PBEsol run on Co2HfSi2 (I4/mmm) finished: density = 9.035 g/cm³, mean distance to the nearest neighbour = 2.342 Å, lattice constant a = 3.689 Å, lattice constant c = 9.524 Å, mean distance from the Hf site to its 16 nearest neighbours = 2.932 Å
GFN1-xTB (tight binding) run on ε-dititanium nitride, +1.2% (001) biaxial strain finished: volume = 12.5 Å³ per atom [experimental value: unstrained Ti2N (P42/mnm): volume = 12.37 Å³/atom (diffraction)]
r2SCAN run on cubic lanthanum dihydride, +1% (001) biaxial strain finished: resistivity times mean free path, ρλ (in the basal plane) = 17.72 10⁻¹⁶ Ω m², resistivity times mean free path, ρλ (along c) = 16.97 10⁻¹⁶ Ω m², energy relative to the unstrained cell = 0.904 meV/atom, mean in-plane stress, positive in tension = 0.932 GPa
PBEsol run on W2Al3 (I4/mmm) finished: lowest optical phonon at the zone centre (negative if imaginary) = 113.2 cm⁻¹
PBEsol run on WAlN2 (P3m1) finished: volume = 11.0 Å³ per atom
LAK run on P-Ti3AlC finished: energy of formation = -0.65 eV per atom
r2SCAN run on GaAlN2 (P4/mmm), -3% axial strain along [001] at fixed cross-section (remark: without LO-TO splitting) finished: top optical phonon = 751 cm⁻¹
PBE run on ScAlN2 (P3m1), -4.5% (0001) biaxial strain finished: hole mass (harmonic mean over directions) = 1.526 m_e, energy relative to the unstrained cell = 43.50 meV/atom, mean in-plane stress, positive in tension = -13.22 GPa